Benchmark for NaFeF4 (P21/c)

### Néel temperature
| source | value | notes |
|---|---|---|
| r2SCAN+U | 110 K | calculated |
| expt. | 111.5 K | powder, Mössbauer spectroscopy |

### Curie-Weiss temperature
| source | value | notes |
|---|---|---|
| r2SCAN+U | -280 K | calculated |
| expt. | -325 K | powder, fit above 450 K, magnetic susceptibility |

### Volume
| source | value | notes |
|---|---|---|
| PBE+U | 13.59 Å³/atom | calculated |
| r2SCAN+U | 12.8 Å³/atom | calculated |
| expt. | 12.99 Å³/atom | diffraction |